Cu<sub>2</sub>HfO<sub>6</sub>W (R-3, No. 148); PBE (remark: doubtful: it includes the strain energy of another functional's geometry); enthalpy of formation -1.96 eV atom⁻¹
safflorite (cobalt diarsenide) (Pnnm, No. 58), under uniaxial strain of -1% in the [100] direction; PET-OMAD-S (machine-learned potential); mean atomic volume 15.1 Å³ per atom [expt.: unstrained CoAs2 (P21/c): volume = 15.42 Å³/atom (diffraction)]